Simulation summary

r2SCAN+rVV10 run on Ge5Te4I [I4/mmm] finished: plasma frequency along the a axis = 4.12 eV, ωp (E ∥ b) = 4.12 eV, unscreened plasma frequency along c = 3.01 eV, highest Drude plasma frequency along any direction = 4.12 eV
r2SCAN run on ZnGe5P2 [P-4m2] finished: E_f = -0.11 eV per atom
r2SCAN+rVV10 run on GaSb [Pbam] finished: E_f = -0.15 eV per atom [measured: GaSb (zincblende, F-43m): formation enthalpy = -44 kJ/mol, or -0.228 eV/atom (298 K)]
r2SCAN+U run on AlW3O8 [P-1] finished: E_f = -2.28 eV per atom
AMSET without the carriers' screening of phonons (r2SCAN's bands fitted to HSE06's, with spin-orbit coupling) run on TlGaTe2 [I4/mcm], temperature: 600, bands: hse06, carriers: electrons, doping: 19 finished: AMSET electron drift mobility at T = 600 K = 12 cm2/V·s, second-best-axis μn at 600 K computed with AMSET = 12 cm2/V·s, Fröhlich scattering fraction for electrons in the impurity-free crystal at 600 K = 97 %, inverse electron lifetime due to polar phonons in the impurity-free crystal at 600 K = 253.6 per ps, AMSET carrier mobility at an n-type doping level of 10¹⁹ cm⁻³ and T = 600 K = 12 cm2/V·s, σ (AMSET, ne = 10¹⁹ cm⁻³, T = 600 K) = 19 S/cm
r2SCAN run on Al2Ti2SnGeSiO13 [P3] finished: E_f = -2.78 eV per atom
r2SCAN+rVV10 run on Si2(CN2)N2 [P21] finished: magnetization M = 0.00 μB/atom
G₀W₀@r2SCAN, with spin-orbit coupling where it matters, averaged at 300 K, over all directions run on chalcopyrite ZnSiSb2, start: r²SCAN, carriers: holes finished: average hole effective mass (G0W0) = 0.29 m₀
G₀W₀@r2SCAN, with spin-orbit coupling where it matters, averaged at 300 K, over all directions run on Ag3HgVO4 [P1], start: r²SCAN, carriers: holes finished: average hole effective mass (G0W0) = 0.85 m₀
G0W0 with spin-orbit coupling run on Cs4Al3Ti4BO16 [I-42m] finished: calculated VBM–CBM gap = 6.83 eV
r2SCAN+rVV10 run on InBP2 [I-42d] finished: calculated density = 4.50 g/cm3, energy relative to competing phases = 213 meV atom⁻¹, cohesive energy Ec = 4.22 eV per atom
r2SCAN run on Be2Sn2AsP3 [C2] finished: magnetization M = 0.00 μB/atom
r2SCAN run on Sc3Ga2Al6Ge [C2/m] finished: calculated density = 4.16 g/cm3, energy relative to competing phases = 35 meV atom⁻¹, cohesive energy Ec = 4.06 eV per atom, D(EF) = 0.38 per eV per atom
r2SCAN run on Ni3In2Sn [P6/mmm] finished: e-ph-limited resistivity at 300 K, minimised over current direction = 4.70 micro-ohm cm, ratio of the largest to the smallest principal resistivity = 4.08, r2SCAN electron-phonon resistivity at 77 K in the Ziman approximation = 1.50 micro-ohm cm, temperature coefficient of the phonon-limited resistivity at 300 K in r2SCAN = 0.360 % per K, Drude relaxation time at 300 K (r2SCAN) = 19.8 fs, r2SCAN plasma frequency = 5.11 eV
r2SCAN+rVV10 run on SnTe2 [P-3m1], (10-13) face finished: electron work function = 5.23 eV
a calculation of effective masses (r2SCAN on HSE06's structure, without spin-orbit coupling) run on MgSeO4 [Imma] (remark: or more) finished: effective hole mass mh* along the direction of largest mass = 50 m₀
r2SCAN run on Tl5Fe8Te10 [I4/m] finished: bulk modulus B = 31 GPa
r2SCAN run on LaY2Zr6N9 [I4/mmm] finished: calculated density = 6.86 g/cm3, cohesive energy Ec = 6.78 eV per atom, D(EF) = 0.291 per eV per atom
r2SCAN run on BC [Fm-3m] finished: E_f = 1.54 eV per atom
r2SCAN run on ScHf4Ag2B8 [P3m1] finished: volume per atom = 11.8 Å³/atom
r2SCAN+rVV10 run on LiAgSc2S4 [Imma] finished: magnetization M = 0.00 μB/atom
isotropic Eliashberg theory in r2SCAN run on La2Y [I4/mmm], spin-orbit: if heavy (remark: relaxed again to a volume 9% larger than its try's) finished: superconducting critical temperature Tc (isotropic Migdal–Eliashberg, r2SCAN, with any spin–orbit coupling correction) = 11.5 K
r2SCAN run on RbGaSi7P2 [P21/c] finished: a-axis lattice thermal conductivity at 300 K (r2SCAN, phonon BTE) = 8.64 W m⁻¹ K⁻¹, κph(300 K) parallel to b from the Peierls–Boltzmann equation at the r²SCAN level = 7.88 W m⁻¹ K⁻¹, c-axis lattice thermal conductivity at 300 K from the Boltzmann transport equation with r2SCAN = 2.22 W m⁻¹ K⁻¹, phonon mean free path at which the normalized cumulative κL reaches 0.5 (BTE with r2SCAN, T = 300 K) = 28.0 nm, isotropic average of the lattice thermal conductivity tensor at 300 K without isotopic disorder (phonon Boltzmann equation, r2SCAN meta-GGA) = 6.43 W m⁻¹ K⁻¹, proportion of heat-carrying phonon scattering due to four-phonon interactions in an r2SCAN BTE calculation at 300 K = 8.3 %
r2SCAN run on Sr2Br3F13 [P-1], (010) face finished: specific surface energy = 0.09 J/m²
r2SCAN run on Ba3YRuO6 [R-3c] finished: magnetization M = 0.09 μB/atom
r2SCAN+rVV10 run on GaSn2Bi [I-42d] finished: calculated density = 6.44 g/cm3, energy relative to competing phases = 52 meV atom⁻¹, cohesive energy Ec = 3.08 eV per atom, D(EF) = 0.09 per eV per atom
HSE06 run on beta-Y2Si2O7 finished: calculated VBM–CBM gap = 6.62 eV
r2SCAN run on CdSc2O4 [Cmcm] finished: ε∞ (r2SCAN) = 4.65
HSE06+D3 run on Cu2GeSiHI3 [P3m1] finished: calculated VBM–CBM gap = 1.36 eV
r2SCAN+D4 run on Bi4As4O11S [P1] finished: volume per atom = 16.2 Å³/atom
r2SCAN run on CaB4O7 [Pmn21] finished: volume per atom = 8.1 Å³/atom
r2SCAN run on BaZn2P2 [P-3m1] finished: volume per atom = 22.1 Å³/atom [measured: BaZn2P2 (I4/mmm): volume = 21.37 Å³/atom (diffraction)]